Simulation summary

TiSiC2 in R3m (+0.8% uniaxial strain along [0001]) was studied in PBEsol, where its strain energy equals 0.750 meV atom⁻¹ and its σ (uniaxial, tension positive) equals 2.611 GPa.

Al2PAs in P3m1 (-2% biaxial strain in the (0001) plane) was studied in r²SCAN, where its softest optical mode frequency at q = 0 (negative if unstable) equals 51.47 cm^-1, its ε$_∞$ (isotropic average) equals 7.723 and its directionally averaged long-wavelength refractive index equals 2.779.

silver sulfide bromide (Ag$_3$SBr) in R32, #155 was studied in LDA (remark: without LO-TO splitting), where its highest phonon wavenumber at q = 0 (without LO–TO splitting) equals 303 cm^-1.

GeSi$_2$N$_4$ in Cc, #9 ((001)-plane biaxial strain: -0.75%) was studied in PBEsol (remark: doubtful), where its reciprocal of the direction-averaged inverse hole effective mass equals 1.374 m₀.

LuAP (LuAlO$_3$) in C2/m, #12 (P = 6 GPa) was studied in PBE (remark: doubtful), where its reciprocal of the direction-averaged inverse hole effective mass equals 1.281 m₀.

Within optB88-vdW, Hf2ZrSnS8 in I-42m is found to have a conduction-band effective mass of 0.60 m₀.

LiAgCSe$_3$ in Cc, #9 (P = 1.5 GPa) was studied in r²SCAN, where its theoretical minimum direct band gap equals 1.435 eV.

Within PBE, ordered PtRuGe0.5Si1.5 in Pm is found to have an E$_{form}$ of -0.59 eV atom⁻¹.

Within PBE+D3(BJ), hexagonal VWS4 in No. 187 ([0001]–[11-20] shear strain: +3%) is found to have a near-Fermi-level density of states (DOS, window half-width ≈ 0.2 eV) of 0.297 states/eV per atom, a spin polarisation in the vicinity of the Fermi level of -38.53 %, a largest local magnetic moment (spin contribution) of 0.679 μ_B, a strain energy of 0.839 meV atom⁻¹ and a shearing stress of 0.509 GPa.

Within GFN1-xTB (tight binding), W2Mo2S7Se in Cm (+2.4% biaxial strain in the (100) plane, other dimensions held) is found to have a conduction-band effective mass of 0.78 m₀.

ordered In$_{0.5}$Ga$_{0.25}$Al$_{0.25}$N in Pm, #6 (+2% uniaxial strain parallel to [001]) was studied in PBEsol, where its longest Ga–neighbour distance in the first coordination sphere equals 2.069 Å and its average strain perpendicular to the loading direction equals -0.526 %.

ordered Ge$_{1.5}$Si$_{1.5}$N$_4$ in Imm2, #44 was studied in PBE, where its lattice parameter a equals 5.679 Å, its lattice parameter b equals 5.703 Å, its unit-cell parameter c equals 8.052 Å, its crystal density equals 5.275 g/cc and its mean nearest-neighbor separation equals 1.869 Å.

manganese metastannate (MnSnO$_3$) in R3c, #161 ((0001)-plane biaxial strain: -2%) was studied in rigid-ion Morse (force field), where its strain energy equals 8.758 meV atom⁻¹ and its mean in-plane stress σ$_∥$ (positive = tensile) equals -6.025 GPa.

Within PBE, copper pyrovanadate (Cu$_2$V$_2$O$_7$) in C2/m, #12 (+2.25% shear, axes [100] and [010]) is found to have a largest local magnetic moment (spin contribution) of 0.494 μ_B, a strain energy of 0.188 meV atom⁻¹ and a shearing stress of 0.174 GPa. Measurements on unstrained Cu2V2O7 (Fdd2) find an ordered moment of 0.84 μB (for Cu, 5 K, neutron powder diffraction).

Within MACE-MPA-0 (machine-learned potential), PtNiGeSi in Pmn21 is found to have a Voigt–Reuss–Hill shear modulus of 54.06 GPa and an aggregate Young's modulus Y (VRH) of 144.2 GPa.

Within rev-vdW-DF2, Ti3Nb in Pm-3m is found to have an E$_{form}$ of 0.08 eV atom⁻¹.

Within PBE+D3, beta-LiAsSe$_2$ is found to have a total energy with respect to the C2/m structure of -14.13 meV atom⁻¹.

CdSnGa4O8 in F-43m was studied in MACE-MPA-0 (machine-learned potential), where its bulk modulus equals 126 GPa.

Within HSE06@PBE, ordered LiCd$_{0.5}$Zn$_{0.5}$F$_3$ in R3, #146 (+0.8% uniaxial strain parallel to [11-20]) is found to have a theoretical band gap of 6.27 eV.

Within PBE, InBP$_2$ in P3m1, #156 is found to have a near-Fermi-level density of states (DOS, window half-width ≈ 0.2 eV) of 0.096 states/eV per atom.

A nanosheet of ordered W$_{0.5}$Mo$_{0.5}$SSe (biaxial in-plane strain ε = +3.2%) was studied in r²SCAN+rVV10, where its theoretical minimum direct band gap equals 1.404 eV.

Within r²SCAN, ordered In$_{0.5}$Al$_{1.5}$S$_3$ in Cm, #8 is found to have an average first-shell bond length around the S site of 2.364 Å.

PtNi$_3$Si$_4$ in R3, #146 was studied in PBE, where its near-Fermi-level density of states (DOS, window half-width ≈ 0.2 eV) equals 0.385 states/eV per atom.

Within PBEsol, Nb$_4$CoS$_8$ in P6$_3$/mmc, #194 is found to have a crystal density of 5.344 g/cc, a mean nearest-neighbor separation of 2.358 Å, a lattice parameter a of 6.565 Å, a unit-cell parameter c of 11.44 Å and a ⟨d⟩ from the Co site to its 6 NNs of 2.291 Å.

cubic strontium chloride ((001)-plane biaxial strain: +1%) was studied in PBEsol (remark: without LO-TO splitting), where its highest phonon wavenumber at q = 0 (without LO–TO splitting) equals 182 cm^-1.

K$_3$RbSeTe$_4$ in Imm2, #44 ((001)-plane biaxial strain: -1%) was studied in PBE, where its strain energy equals 1.027 meV atom⁻¹ and its mean in-plane stress σ$_∥$ (positive = tensile) equals -0.272 GPa.

Within rSCAN, ordered HfS$_{0.5}$SeTe$_{0.5}$ in P3m1, #156 (same cell size and shape as Mo$_2$SSe$_2$Te) is found to have a near-Fermi-level density of states (DOS, window half-width ≈ 0.2 eV) of 0.557 states/eV per atom.

Within PBE, Cr$_3$BC$_2$ in P6$_3$mc, #186 is found to have an E$_{form}$ of 0.31 eV atom⁻¹.

CdI2-type hafnium disulfide (-1% uniaxial strain parallel to [1-100]) was studied in LDA, where its reciprocal of the direction-averaged inverse hole effective mass equals 0.628 m₀.

Co$_2$Cu in I4/mmm, #139 was studied in EAM (force field) (remark: without LO-TO splitting), where its highest phonon wavenumber at q = 0 (without LO–TO splitting) equals 267 cm^-1.

GeZr$_2$O$_6$ in I4/mmm, #139 was studied in PBE (remark: doubtful), where its near-Fermi-level density of states (DOS, window half-width ≈ 0.2 eV) equals 0.023 states/eV per atom.

Within r²SCAN, a sheet of As2Se3 is found to have a valence band maximum below the vacuum level of 5.37 eV.